Simulation summary

## TaVS₅ in Pmm2
PBE+D3(BJ) results
near-Fermi-level density of states (DOS, window half-width ≈ 0.2 eV): 0.268 states/eV per atom

## HfGeO₄ in Pmmn
DFT-LDA results
remark: doubtful: it includes the strain energy of another functional's geometry
ΔE_f: -2.8 eV per atom

## LaYAl₂O₆ in R32
SevenNet-l3i5+D3(BJ) (machine-learned potential) results
atomic volume: 11 A^3/atom

## AgCuCl₂ in R3m, at 1.5 GPa
GFN1-xTB (tight binding) results
lowest ω_opt(Γ) (< 0 if imaginary): 36.53 1/cm

## GaSbSeTe₂, freestanding sheet
r2SCAN meta-GGA results
remark: doubtful
work function φ: 5.3 eV

## GaAl₂Sb₃ in Imm2, -1% uniaxial strain along [010]
DFT (PBE) results
distance from Ga to its farthest first-shell neighbor: 2.694 Å
mean ε_trans: 0.234 %

## chalcopyrite CuGaSe₂, -0.8% biaxial strain in the (001) plane
DFT (PBEsol) results
atomic volume: 21 A^3/atom
lab value: unstrained CuGaSe2 (I-42d): volume = 21.76 Å³/atom (293 K, diffraction)

## KBSi2O6 in P212121, at 3 GPa
r2SCAN meta-GGA results
cell length a: 4.625 Å
b-axis lattice constant: 9.811 Å
c: 10.32 Å
theoretical density: 2.866 g cm⁻³
average nearest-neighbor distance: 1.638 Å
shortest K–neighbor distance in the first coordination shell: 2.615 Å
lab value: KBSi2O6 (P212121): a = 4.704, b = 9.963, c = 10.435 Å (diffraction, on the paper's own axes)

## Mg₄SeTe₃ in P4̄m2, +0.75% biaxial strain in the (100) plane
DFT (PBEsol) results
lowest ω_opt(Γ) (< 0 if imaginary): 42.59 1/cm

## CuGaSSe, freestanding sheet
PBE+D4 results
theoretical band-gap energy: 0.0 eV

## AgAlS₂ in P3m1, +1% uniaxial strain along [1-100]
DFT (PBEsol) results
lowest ω_opt(Γ) (< 0 if imaginary): 45.54 1/cm
mean electronic dielectric constant ε_∞: 8.059
long-wavelength refractive index n_∞ averaged over polarisation directions: 2.839
lab value: unstrained AgAlS2 (chalcopyrite, I-42d): refractive index = 2.3

## NbW₂SnSi₅ in Cm
DFT (PBEsol) results
atomic volume: 15 A^3/atom

## ReTe₂, freestanding sheet, on the lattice of WTe2
DFT (PBEsol) results
work function φ: 2.8 eV

## Fe₅Co₃Pd₂ in P4/mmm
PET-OMat-S (machine-learned potential) results
polycrystalline shear modulus in the Voigt-Reuss-Hill approximation: 70.57 GPa
polycrystalline Young's modulus (Hill): 185.7 GPa
C11: 233.8 GPa
C12: 114.3 GPa
C13: 147.6 GPa
C33: 229.7 GPa

## MgCdZn₄O₆ in P3m1, +1% uniaxial strain along [1-100]
DFT (PBEsol) results
atomic volume: 13 A^3/atom

## Rb₂MoO₄ in C2/m, +0.75% uniaxial strain along [100]
PET-OMAD-S (machine-learned potential) results
elastic strain energy: 0.123 meV/atom
uniaxial stress σ (positive in tension): 0.260 GPa

## CuAl3 in R-3m, +0.5% biaxial strain in the (11-20) plane
DFT (PBE) results
near-Fermi-level density of states (DOS, window half-width ≈ 0.2 eV): 0.358 states/eV per atom
elastic strain energy: 0.161 meV/atom

## gaspéite (NiCO₃)
DFT (PBE) results
theoretical density: 4.270 g cm⁻³
average nearest-neighbor distance: 1.454 Å
cell length a: 4.634 Å
c: 14.89 Å
average nearest-neighbor distance at the 6-coordinate Ni site: 2.092 Å
lab value: density = 4.388 g/cm³ (gaspeite), a = 4.598, c = 14.723 Å (calcite type, 299 K, X-ray diffraction)

## HgZn₅STe₅ in P3m1
PET-MAD-S 1.6 (machine-learned potential) results
C44: 19.20 GPa
VRH Poisson's ratio: 0.301
polycrystalline longitudinal elastic wave velocity v_l: 3.626 km s⁻¹
polycrystalline transverse sound velocity: 1.935 km s⁻¹
Θ_D (elastic): 211.7 K

## K3Mo2O7Cl in P63/mmc
TPSS results
m_e*: 3.33 m_0

## SiGeC₂ in P6̄m2, -1.5% biaxial strain in the (10-10) plane
GLLB-SC results
theoretical band-gap energy: 3.2 eV

## HgZn₃S₂Te₂ in P3m1, -1.5% biaxial strain in the (0001) plane
DFT (PBEsol) results
elastic strain energy: 3.750 meV/atom
average in-plane stress (tensile positive): -1.539 GPa

## NiAl in R3̄m, +1.6% uniaxial strain along [1-100]
MEAM (force field) results
elastic strain energy: 0.841 meV/atom
uniaxial stress σ (positive in tension): 1.214 GPa

## Ge₂SSe in Pmn2₁, +2.4% biaxial strain in the (010) plane
TASK results
theoretical minimum direct band gap: 1.905 eV
lab value: unstrained Ge2SSe (alloy, Pnma): smallest direct gap = 1.38 eV (polarised absorption and photoreflectance)